DFT results

formula, space group, measured, functional, remark, result
CoTiO3, R-3, "a = 5.066, c = 13.918 Å (ilmenite type, 298 K, X-ray diffraction)", MS2, -, a-axis length 5.062 angstrom; cell length c 13.791 angstrom
monoclinic Te3Tl2, #9, -, DFT-LDA, -, a-axis length 11.580 angstrom; b lattice parameter 6.550 angstrom; cell length c 10.035 angstrom; unit cell parameter beta 122.99 degrees
YPtSb, F-43m, a = 6.516 Å (diffraction), revPBE+D3, -, a-axis length 6.505 angstrom
Rb2CuCl4, Cmce, "a = 15.534, b = 7.197, c = 7.187 Å (diffraction, on the paper's own axes)", BLYP, -, a-axis length 15.950 angstrom; b lattice parameter 7.577 angstrom; cell length c 7.577 angstrom
monoclinic Bi4CsTe6, #12, "a = 51.92, b = 4.402, c = 14.512 Å (single crystal, 293 K, single-crystal X-ray diffraction, on the paper's own axes)", B3LYP, it relaxed far from the starting structure, a-axis length 54.090 angstrom; b lattice parameter 4.513 angstrom; cell length c 15.242 angstrom; unit cell parameter beta 97.08 degrees
rock-salt LaP, -, a = 6.01 Å (rock-salt), r2SCAN meta-GGA, -, a-axis length 6.072 angstrom
orthorhombic Ba2GaTe5Y, #36, "a = 4.441, b = 20.035, c = 14.053 Å (153 K, diffraction, on the paper's own axes)", DFT (PBEsol), -, a-axis length 4.434 angstrom; b lattice parameter 19.992 angstrom; cell length c 13.871 angstrom
cubic Co3O4, -, "a = 8.083 Å (normal spinel, powder XRD)", r2SCAN meta-GGA, -, a-axis length 8.045 angstrom
hexagonal Laves phase CaMg2, -, "a = 6.23, c = 10.12 Å (C14)", optB86b-vdW, -, a-axis length 6.209 angstrom; cell length c 9.970 angstrom
rutile IrO2, -, "a = 4.49, c = 3.14 Å (rutile)", r2SCAN meta-GGA, -, a-axis length 4.490 angstrom; cell length c 3.159 angstrom
Ni2VGa, Fm-3m, a = 5.806 Å (diffraction), r2SCAN0, -, a-axis length 5.860 angstrom
orthorhombic GeMg2Se4, #62, -, r2SCAN+D4, -, a-axis length 13.431 angstrom; b lattice parameter 7.813 angstrom; cell length c 6.319 angstrom
trigonal Bi4GeTe7, #164, "a = 4.36, c = 23.92 Å (powder XRD)", r2SCAN+rVV10, -, a-axis length 4.359 angstrom; cell length c 24.436 angstrom
elpasolite AgBiBr6Cs2, -, a = 11.271 Å, r2SCAN meta-GGA, -, a-axis length 11.347 angstrom
L12 Pd3Sn, Pm-3m, a = 3.978 Å (ordered Cu3Au type), OFR2, -, a-axis length 3.979 angstrom
TmPt3, Pm-3m, a = 4.042 Å (ordered Cu3Au type), r2SCAN+D3, -, a-axis length 4.035 angstrom